## platinum ruthenium nickel silicide PtRuNiSi3 in Pm, monoclinic
PBEsol results
formation energy: -0.6 eV/atom

## Sc5InN6 in P4/mmm, -2% biaxial strain in the (001) plane
HSEsol results
calculated band gap: 1.0 eV

## ScCoC in P42/mmc, spins ferromagnetic
PBEsol results
lattice constant a: 3.531 Å
lattice constant c: 6.041 Å
density: 5.112 g/cm³
mean distance to the nearest neighbour: 1.951 Å

## Hf2ZrO in Cc, -0.5% biaxial strain in the (001) plane
v2-sregTM results
density of states within about 0.2 eV of the Fermi level: 0.333 states/eV per atom

## FeCo2Rh intermetallic in I-4m2, tetragonal
PBEsol results
lattice constant a: 3.578 Å
lattice constant c: 7.178 Å
density: 9.996 g/cm³
mean distance to the nearest neighbour: 2.530 Å
shortest distance from Rh to another atom: 2.530 Å

## 27H-SiC in P3m1, -0.5% uniaxial strain along [11-20]
HSE06 results
calculated smallest direct gap: 4.057 eV
energy relative to the unstrained cell: 0.402 meV/atom
uniaxial stress, positive in tension: -2.518 GPa
experiment: unstrained SiC (cubic, F-43m): smallest direct gap 6.0 eV (300 K)

## Bi2Se3 in C2/m
GFN1-xTB (tight binding) results
volume: 25 Å³/atom
experiment: Bi2Se3 (R-3m): volume 28.38 Å³/atom (diffraction)

## hafnium selenide HfSe2 in Pca21, orthorhombic
TASK results
hole mass (harmonic mean over directions): 0.314 m_e

## IrRu4Ni3 intermetallic in P2/m, monoclinic
MACE-MPA-0 (machine-learned potential) results
formation energy: 0.1 eV/atom

## cubic BaFeO3 in Pm-3m, +1.2% uniaxial strain along [001]
MACE-MPA-0 (machine-learned potential) results
volume: 13 Å³/atom
experiment: unstrained BaFeO3 (R3m): volume 13.08 Å³/atom (293 K, diffraction)

## lithium tantalum bismuth oxide Li6TaBiO8 in Fmm2, orthorhombic, [010] axis strained uniaxially by -2%
PBEsol results
energy relative to the unstrained cell: 1.744 meV/atom
uniaxial stress, positive in tension: -2.905 GPa

## potassium tantalum niobium oxide K2TaNbO6 in Cm, monoclinic, [001] axis strained uniaxially by +1%
PBEsol results
static dielectric constant: 80
experiment: KTa0.50Nb0.50O3 (alloy): static permittivity 290 (at 12.5 GHz, 350 nm film on R-plane sapphire, resonant cavity)

## SbNO2F6 in Cmmm
HSE06+D3 results
calculated band gap: 5.9 eV

## zirconium niobium oxide ZrNbO4 in Pmmm, orthorhombic
r2SCAN results
formation energy: -3.2 eV/atom

## BaSnS3 in Pm-3m, at 12 GPa
r2SCAN results
lattice constant a: 4.814 Å
density: 5.242 g/cm³
mean distance to the nearest neighbour: 2.607 Å
experiment: BaSnS3 (monoclinic) at ambient pressure: density 4.14 g/cm³ (experimental)

## YBrClI in P-1, triclinic, [010] axis strained uniaxially by +0.5%
r2SCAN+D3(BJ) results
calculated band gap: 3.0 eV

## MgZn4S4Se in Imm2, orthorhombic
PET-MAD-S 1.6 (machine-learned potential) results
shear modulus (Hill average): 30.20 GPa
Young's modulus (Hill average): 79.05 GPa
Poisson's ratio (Hill average): 0.309
longitudinal speed of sound in a polycrystal: 5.264 km/s
transverse speed of sound in a polycrystal: 2.769 km/s
elastic Debye temperature: 335.3 K

## ZnSc2GeN4 in I-42m, tetragonal
N12 results
calculated smallest direct gap: 3.023 eV

## In5As2Sb3 in R-3m, rhombohedral
PBEsol results
density of states within about 0.2 eV of the Fermi level: 0.558 states/eV per atom

## OsS2Br12 in C2/m, monoclinic, pressure: 1 GPa
rVV10 results
largest spin moment on one atom: 1.198 μB

## scandium vanadium oxide ScVO3 in Pnma, orthorhombic
r2SCAN results
volume: 10 Å³/atom

## niobium fluoride NbF5 in P4/n, tetragonal, pressure: 4.5 GPa
LDA results
calculated band gap: 5.0 eV

## C6H6N2O2Te in P-1, triclinic
DD-r2SCANH results
calculated band gap: 4.2 eV

## MgLa4Ag2Zn intermetallic in R-3m, rhombohedral
HSE06 results
elastic constant C33: 79.39 GPa
elastic constant C44: 13.33 GPa
Poisson's ratio (Hill average): 0.337
longitudinal speed of sound in a polycrystal: 3.269 km/s
transverse speed of sound in a polycrystal: 1.622 km/s
elastic Debye temperature: 176.7 K

## C4H5NO4Te in P-1, triclinic
r2SCAN+D3(BJ) results
calculated smallest direct gap: 1.799 eV

## CoNi5Al intermetallic in I4mm, tetragonal
PBEsol results
density: 8.359 g/cm³
mean distance to the nearest neighbour: 2.442 Å
lattice constant a: 2.531 Å
lattice constant c: 23.52 Å
mean distance from the Ni site to its 12 nearest neighbours: 2.480 Å

## rock-salt YN in Fm-3m, cubic, ε_biax = +1.6% in the (110) plane
SOGGA results
lowest optical phonon at the zone centre (negative if imaginary): 131.1 cm⁻¹

## GdSiO in R-3m, rhombohedral
r2SCAN results
calculated band gap: 0.6 eV

## hafnium vanadium tin sulfide HfVSn2S8 in P3m1, trigonal, NSP calculation
rVV10 results
volume: 22 Å³/atom

## FeSi2 in Fm-3m
r2SCAN results
lattice constant a: 5.344 Å
density: 4.876 g/cm³
mean distance to the nearest neighbour: 2.314 Å
shortest distance from Fe to its first shell of neighbours: 2.314 Å
longest distance from Fe to its first shell of neighbours: 2.314 Å
experiment: a = 5.43 Å (γ, cubic CaF2 type, metastable phase); FeSi2 (Cmce): density 4.74 g/cm³

## Ga2B5As2Sb5 in R3m, rhombohedral
PET-OMat-S (machine-learned potential) results
lowest optical phonon at the zone centre (negative if imaginary): 31.20 cm⁻¹

## C6H4N2O4 in P21/c, monoclinic
r2SCAN+D3(BJ) results
electron effective mass: 2.83 m_e